Simulation summary

At the HSE06 level, Hf2TiO (space group No. 9) shows a formation energy per atom of -1.4 eV per atom.
At the PBEsol level, Ba5YC6 (space group C2/m) (at 1 GPa) shows a volume change of -2.004 %.
At the RS-DDH level, LiAgC2N2 (space group No. 166) shows an onset energy of strong light absorption (abs. coeff. 10/μm) of 3.953 eV, a reflectance R at λ = 589 nm of 10.29 %, a n(589 nm) of 1.944, an absorption index k at 589 nm of 0.000, a n(193 nm) of 1.955 and an absorption index k at 193 nm of 0.256.
According to vdW-DF-C09, SbGaSeTe2 (space group No. 160) (at 2 GPa) has an atomic volume of 26 A^3/atom.
At the PBEsol level, LiN3 (space group R-3m) (+1.12% shear strain between [0001] and [1-100]) shows an ε_s of 9.
At the r2SCAN level, Cs2TeO2F4 (space group No. 139) shows an elastic Debye temperature θ_D of 138.4 K.
According to r2SCAN, MnBiO (space group No. 166) has an atomic volume of 19 A^3/atom.
At the SCAN level, TaMoN (space group No. 129) (at 6 GPa) shows an electronic DOS in a window of about ±0.2 eV centered on the Fermi energy of 0.255 states/eV per atom.
According to PBEsol, VFe8 (space group No. 139) (+1.5% biaxial strain in the (001) plane, other dimensions held) (remark: doubtful) has an electronic DOS in a window of about ±0.2 eV centered on the Fermi energy of 0.676 states/eV per atom, a spin polarization ratio near the Fermi energy of 21.61 %, a largest single-site spin moment (m_max) of 2.239 μ_B, an E_strained − E_unstrained of 6.854 meV atom⁻¹ and an average of the two in-plane principal stresses (tension taken as positive) of 6.593 GPa.
According to r2SCAN, Li3AsSSe3 (space group No. 9) has a formation energy per atom of -0.7 eV per atom.
At the HSE12s level, Sb2Te3 (space group R-3m) shows a calculated E_gap of 0.0 eV. In experiments on Sb2Te3 (rhombohedral, R-3m), the band gap is 0.3 eV.
At the PBEsol level, WTiSn2Te8 (space group C2/m) shows an atomic volume of 30 A^3/atom.
At the HSE06 level, K2NaLaF6 (space group No. 127) shows a relative energy vs. I4/m ordering of 32.71 meV atom⁻¹.
At the r2SCAN+rVV10 level, NbMoGa6 (space group P4/mmm) shows an atomic volume of 15 A^3/atom.
At the revTPSS level, Tl4Se5Te (space group I4/m) shows an electronic DOS in a window of about ±0.2 eV centered on the Fermi energy of 0.539 states/eV per atom.
According to SCAN, CsRb3Pd2H8 (space group P-4) has an atomic volume of 22 A^3/atom.
According to r2SCAN+rVV10, Mg2V2O7 (space group P-1) (-1% uniaxial strain along [010]) (remark: doubtful: the cell isn't fully relaxed) has an atomic volume of 12 A^3/atom. In experiments on unstrained Mg2V2O7 (P-1), the volume is 12.13 Å³/atom (diffraction).
According to HSE06, ordered VRhAs0.75P0.25 (space group No. 6) has a magnetization M of 0.6 μB per atom.
At the LDA level, SnCd3Se4 (space group No. 139) (on the lattice of SnGe3Se4) shows an electronic DOS in a window of about ±0.2 eV centered on the Fermi energy of 0.170 states/eV per atom.
According to LAK, Cu2Sc3AlO8 (space group R-3m) has a magnetization M of 0.1 μB per atom.
According to HSEsol, MoB3 (space group R-3m) has an electronic DOS in a window of about ±0.2 eV centered on the Fermi energy of 0.091 states/eV per atom.
At the PBEsol level, Ba6Cu5O15 (space group R32) shows an electronic DOS in a window of about ±0.4 eV centered on the Fermi energy of 0.548 states/eV per atom, a spin polarization ratio near the Fermi energy of 52.01 % and a largest single-site spin moment (m_max) of 0.734 μ_B.
At the PBEsol level, CaCoPdGe2 (space group I-4m2) shows a formation energy per atom of -0.6 eV per atom.
At the TPSS level, MgCd3O4 (space group Pmmm) shows an electronic DOS in a window of about ±0.2 eV centered on the Fermi energy of 0.083 states/eV per atom.